Simulation summary

LDA predicts that In replacing Cd (next to 4 Te) in ordered Cd₀.₈Zn₀.₂Se₀.₂Te₀.₈ (space group I-4m2) (substituted fraction x = 1/20) has a calculated maximum bandgap in the neighbourhood of the Fermi energy of 0.329 eV and a calculated gap between the highest occupied and lowest unoccupied levels of 0.000 eV. PET-OMat-S (machine-learned potential) predicts that the (100) face of K₃BiO₄ (space group P-1) (film 12.1 angstroms in thickness) has an E_surf of 0.4 J m-2. B3LYP gives a neutral Hg monovacancy in Hg₂SO₄ (space group P2/c) (calculated in a cell of 28 atoms) a calculated maximum bandgap in the neighbourhood of the Fermi energy of 3.167 eV and a calculated gap between the highest occupied and lowest unoccupied levels of 3.167 eV. r2SCAN+SOC gives the neutral Ge self-interstitial in ordered Sn₀.₁Ge₀.₃Si₀.₆ (space group I-4m2) (vs. pure elements, 30 atoms/cell) (remark: doubtful: it includes the strain energy of another functional's geometry) an E_form of 3.9 eV. PBEsol predicts that Y₂Sc₄Ge₃O₂ (space group I4/mmm) has a K_0 of 103 GPa. PET-MAD-S 1.6 (machine-learned potential) gives a neutral Au monovacancy (site 1 of 2) in MgAu₆Ag (space group P-6m2) (vs. pure elements, 24 atoms/cell) an E_form of 0.6 eV. LDA gives a neutral Se vacancy (site 2 of 3) in Al2Se3 (space group P3m1) (45-atom cell, Se-rich) (remark: doubtful: it includes the strain energy of another functional's geometry) an E_form of 3.4 eV. HSE06 gives W substituting for Sn in 1T-SnSe2 (space group P-3m1) (1 in 9) a calculated maximum bandgap in the neighbourhood of the Fermi energy of 0.297 eV and a calculated gap between the highest occupied and lowest unoccupied levels of 0.000 eV. When undoped SnSe2 (1T layered hexagonal (trigonal), P-3m1) is measured, the band gap is 1.0 eV (optical absorption).